crystal, symmetry, case, method, remark, result, observed
La2O2Se, C2/m, "neutral O vacancy, under +1% of biaxial strain in the (10-10) plane, 30-atom cell", HSE06@PBE, -, calculated widest gap near the Fermi level 2.281 eV; calculated gap between filled and empty levels 0.780 eV, -
Bi2FeAlO6 (bismuth iron aluminum oxide), R3, -, B3LYP, not the ground state, calculated widest gap near the Fermi level 3.281 eV; calculated gap between filled and empty levels 3.281 eV; largest spin moment on one atom 4.127 μB, -
CdHgS2 (cadmium mercury sulfide), P3m1, -, HSE06@PBE, -, calculated widest gap near the Fermi level 1.134 eV; calculated gap between filled and empty levels 1.134 eV, -
In3Ga5N8 (indium gallium nitride), P3m1, "Cd substitutional on Ga (site 3 of 5), site fraction 1/15", PBEsol, -, calculated widest gap near the Fermi level 0.217 eV; calculated gap between filled and empty levels 0.000 eV, -
tetragonal BaO2, I4/mmm, "Sr substitutional on Ba, site fraction 1/8", PBE0@PBE, -, calculated widest gap near the Fermi level 4.817 eV; calculated gap between filled and empty levels 4.817 eV, -
In2AlP2Sb, Imm2, -, HSE06@PBE, -, calculated widest gap near the Fermi level 1.006 eV; calculated gap between filled and empty levels 1.006 eV, -
2H-WSe2, P63/mmc, -, PBE, -, calculated widest gap near the Fermi level 0.987 eV; calculated gap between filled and empty levels 0.987 eV, band gap 1.2 eV (indirect)
HfZrO4 (hafnium zirconium oxide), P-4m2, "neutral vacant Zr site, 24 atoms/cell", PBEsol, -, calculated widest gap near the Fermi level 3.087 eV; calculated gap between filled and empty levels 0.176 eV, -
In2GaN3 (indium gallium nitride), P3m1, "Mg substitutional on In (site 2 of 2), 25% Mg-doped", HSE06, "doubtful: the moment doesn't fit the electron count, so bands are partly filled on this k-mesh", calculated widest gap near the Fermi level 0.340 eV; calculated gap between filled and empty levels 0.000 eV; net spin moment of the cell 0.837 μB; largest spin moment on one atom 0.567 μB, -
MgHgSe2, P-4m2, -, HSE06@PBE, -, calculated widest gap near the Fermi level 1.337 eV; calculated gap between filled and empty levels 1.337 eV, -
Ge3Si3N8, Pm, "neutral vacant Ge site (site 2 of 3), 28 atoms/cell", PBE+D3, -, calculated widest gap near the Fermi level 2.474 eV; calculated gap between filled and empty levels 0.000 eV, -
chalcopyrite AgGaSe2, I-42d, -, HSE06@PBE, -, calculated widest gap near the Fermi level 1.410 eV; calculated gap between filled and empty levels 1.410 eV, band gap 1.7 eV (optical absorption edge)